First-principles data

According to optPBE-vdW, I substituting for Te (next to 3 Ca and 3 Sr) in SrCa2Te3 in P-3m1 (1 in 12) (remark: doubtful: it includes the strain energy of another functional's geometry) has a substitution energy of 0.7 eV.
At the EV93 level, the (001) surface of clinopyroxene CaZnGe2O6 in C2/c (5.2 Å film) shows an ionization potential (IP) of 5.9 eV.
At the DFT (r2SCAN) level, a neutral calcium-on-gold antisite in Zn₂AuCaGe in I4mm (25-atom simulation cell) shows an average outward breathing displacement of the defect's nearest neighbours of 0.334 Å and a maximum host-atom displacement of 0.539 Å.
At the hybrid DFT (HSE06) level, a lithium atom occupying a copper lattice site in 2H beta-CuCNS (1/8 substitution) shows a calculated max. energy gap near E_F of 3.372 eV and a calculated energy gap between occupied and unoccupied states of 3.372 eV. As measured, undoped CuCNS (P63mc) has a band gap of 3.6 eV.